When calcite-type ScBO3 is calculated with r2SCAN+rVV10, the bulk elastic modulus is 181 GPa. In the lab, ScBO3 (R-3c) shows a bulk modulus of 166 GPa (synchrotron powder XRD in a diamond anvil cell at room temperature).
We ran r2SCAN meta-GGA on SrAl2Si2 (#164) and found that its bulk elastic modulus is 64 GPa. Experiment gives SrAl2Si2 (P-3m1) a bulk modulus of 64 GPa (alpha, trigonal CaAl2Si2-type, powder, 300 K, high-pressure synchrotron XRPD).
When chalcopyrite AgAlSe2 (I-42d) is calculated with r2SCAN meta-GGA, the bulk elastic modulus is 59 GPa.
When HoRh4Si2 (Pnma) is calculated with r2SCAN meta-GGA, the bulk elastic modulus is 201 GPa.
We ran r2SCAN+rVV10 on Cu2ZnSnSe4 (#121) and found that its bulk elastic modulus is 68 GPa.
When CdSnSbAs (I212121) is calculated with r2SCAN+rVV10, the bulk elastic modulus is 50 GPa.
When Zr6C2N (#136) is calculated with r2SCAN+rVV10, the bulk elastic modulus is 170 GPa.
When La2InSi2 (#55) is calculated with r2SCAN meta-GGA, the bulk elastic modulus is 64 GPa.
We ran r2SCAN+rVV10 on La12Ni6Pb (Im-3) and found that its bulk elastic modulus is 42 GPa.
We ran r2SCAN meta-GGA on SrRhGa4Ge2 (#123) and found that its bulk elastic modulus is 80 GPa.
We ran r2SCAN meta-GGA on Y2TcAl3 (#194) and found that its bulk elastic modulus is 101 GPa.
We ran r2SCAN meta-GGA on CoSbSe (#10) and found that its bulk elastic modulus is 101 GPa.
We ran r2SCAN meta-GGA on W2Ir3B5 (#187) and found that its bulk elastic modulus is 320 GPa.
When Li2PrGe2 (I4/mmm) is calculated with r2SCAN meta-GGA, the bulk elastic modulus is 52 GPa.
We ran r2SCAN meta-GGA on Sr2AuN (Cmcm) and found that its bulk elastic modulus is 52 GPa.
We ran r2SCAN meta-GGA on Ti3P (Cmcm) and found that its bulk elastic modulus is 148 GPa.
When CuTa2S4 (#156) is calculated with r2SCAN meta-GGA, the bulk elastic modulus is 55 GPa.
When CoGa2O4 (#227) is calculated with r2SCAN+U+rVV10, the bulk elastic modulus is 201 GPa.
We ran r2SCAN+U on BiCu4Al7O16 (P2/m) and found that its bulk elastic modulus is 181 GPa.
We ran r2SCAN+U on RbVO3 (Pbcm) and found that its bulk elastic modulus is 29 GPa. Measurements on RbVO3 (Pbcm) find a bulk modulus of 42.9 GPa (single crystal, isothermal, linear P-V fit, single-crystal XRD).
We ran r2SCAN meta-GGA on TiMoRe2 (#225) and found that its bulk elastic modulus is 291 GPa.
When Zn4TeS3 (#215) is calculated with r2SCAN+rVV10, the bulk elastic modulus is 71 GPa.
When Sr2V3O9 (#9) is calculated with r2SCAN+rVV10, the bulk elastic modulus is 95 GPa.
When Y11NbF36 (#1) is calculated with r2SCAN meta-GGA, the bulk elastic modulus is 131 GPa.
When BiCd2AlO6 (#14) is calculated with r2SCAN+rVV10, the bulk elastic modulus is 183 GPa.
When KCa26O27 (#225) is calculated with r2SCAN meta-GGA, the bulk elastic modulus is 113 GPa.
When TbRh2Ge2 (#139) is calculated with r2SCAN meta-GGA, the bulk elastic modulus is 146 GPa.
We ran r2SCAN+rVV10 on 1:2 ordered perovskite Ba3MgTa2O9 and found that its bulk elastic modulus is 151 GPa.
We ran r2SCAN meta-GGA on SrPd4Si4 (#87) and found that its bulk elastic modulus is 118 GPa.
We ran r2SCAN meta-GGA on Cu2TiSe3 (#12) and found that its bulk elastic modulus is 55 GPa.
We ran r2SCAN+U on LiMnVO4 (#63) and found that its bulk elastic modulus is 100 GPa.
We ran r2SCAN meta-GGA on Co6Sn2B (Fm-3m) and found that its bulk elastic modulus is 167 GPa.